| Compound | Space group | System | Method | Result | lab value |
|---|---|---|---|---|---|
| rubidium bromide | F-43m, cubic | - | PBEsol | relative energy (rocksalt phase = 0) 112.5 meV per atom | - |
| PtFeNi6 | Cmmm, orthorhombic | - | r2SCAN | E_form -0.09 eV per atom | - |
| Sn2SSe | Pmn21 | - | rVV10 | E_form -0.54 eV per atom | - |
| GeS2 | Ibam | +2.4% biaxial strain in the (001) plane, other dimensions held | r2SCAN+D3(BJ) | hole effective mass mh* harmonically averaged over directions 2.095 m_e; E_strain 1.921 meV per atom; mean in-plane stress (negative in compression) 0.455 GPa | - |
| Zr2Ti2Si3Ge | Pm, monoclinic | - | PBE | E_form -0.78 eV per atom | - |
| TiSe2O6 | P21/c | +1.5% biaxial strain in the (100) plane | SevenNet-0 (machine-learned potential) | V/N 15.5 Å³/atom | unstrained TiSe2O6 (P21/c): volume = 13.75 Å³/atom (diffraction) |
| Zn4SeTe3 | I-42m, tetragonal | - | PET-MAD-S 1.6 (machine-learned potential) | elastic modulus C44 33.76 GPa; νH 0.284; polycrystalline longitudinal elastic wave velocity vl 3.862 km s⁻¹; polycrystalline transverse sound velocity 2.119 km s⁻¹; elastic Debye temperature θD 234.5 K | - |
| BaSr2Cl6 | P-6, hexagonal | -4.5% biaxial (0001) strain at constant perpendicular cell length | r2SCAN | mean nearest-neighbour distance 2.936 angstrom; shortest Cl nearest-neighbour distance 2.822 angstrom; maximum first-shell bond length around chlorine 3.589 angstrom | - |
| Mo2SSe3 | - | atomically thin sheet | r2SCAN+rVV10 | calculated minimum direct band gap 1.612 eV | - |
| spinel CuRh2Se4 | - | +1% biaxial (110) strain at constant perpendicular cell length | CHGNet 0.3.0 (machine-learned potential) | E_strain 1.875 meV per atom; mean in-plane stress (negative in compression) 1.414 GPa | - |
| LaIrIn5 | P4/mmm, tetragonal | - | PBEsol | V/N 23.6 Å³/atom | - |
| YGa2N3 | P3m1, trigonal | - | PBEsol | calculated band gap 1.19 eV | - |